Formula  Symmetry  System  measured  Functional  Remark  Result
Ta4Hf3NbC4  P1  -  -  PBEsol  -  density 13.47 g/cm³; mean distance to the nearest neighbour 2.181 Å; lattice constant a 5.958 Å; lattice constant b 5.967 Å; lattice constant c 6.259 Å; mean distance from Nb to its 3 nearest neighbours 2.206 Å
D03 Fe3Ga  Fm-3m  +4.5% shear strain between [001] and [110]  -  TM  -  magnetic moment 1.69 μB/atom
LuRu  Pm-3m  -  -  OFR2  -  density of states within about 0.2 eV of the Fermi level 1.036 states/eV per atom; mean Fermi velocity 4.893 10⁵ m/s; Drude plasma energy (mean over directions) 7.218 eV; resistivity times mean free path, ρλ (mean over directions) 6.762 10⁻¹⁶ Ω m²
Ca2CoO3  P-3m1  on the lattice of Ca2MnO3  -  HSE06  -  magnetic moment 0.50 μB/atom
Sc2RuAl  Fm-3m  -  -  HSE03+SOC  -  calculated band gap 0.00 eV
PtAu3  C2/m  +2.4% biaxial strain in the (001) plane  -  SG4  doubtful: the average over energy may be far from the value at the Fermi level itself, and can even change the other way  density of states within about 0.2 eV of the Fermi level 0.389 states/eV per atom
Mg2PbSiSb4  I-4  -1.6% biaxial strain in the (001) plane  -  PBEsol  -  energy relative to the unstrained cell 2.409 meV/atom; mean in-plane stress, positive in tension -0.747 GPa
GaAlNP  P222_1  -  -  HSE06  doubtful  calculated smallest direct gap 0.372 eV
Fe4Ga3  I4/mmm  on the lattice of Fe4Al3  -  HSE06  -  density of states within about 0.2 eV of the Fermi level 0.240 states/eV per atom; spin polarisation near the Fermi level -22.49 %; largest spin moment on one atom 3.041 μB
SnFe3Ge2  P6/mmm  -  -  PBEsol  -  transverse speed of sound in a polycrystal 2.940 km/s; elastic Debye temperature 400.8 K
Cd5S2Te3  Imm2  -  -  Stillinger-Weber (force field)  -  volume 30.0 Å³/atom
ScRhH6  R-3m  -  -  PBEsol  -  volume 7.0 Å³/atom
Mg5ZnTeS2Se3  P1  -  -  PBEsol  -  static dielectric constant 8.0
ScPt2Ag  P4/mmm  -  -  MS-PBEl  -  calculated band gap 0.00 eV
InN  P6_3/mmc  -  InN (P63mc): volume = 15.39 Å³/atom (diffraction)  HSE12  -  volume 12.7 Å³/atom
CaSiN2  Cmce  -  -  r2SCAN  -  formation energy -1.38 eV/atom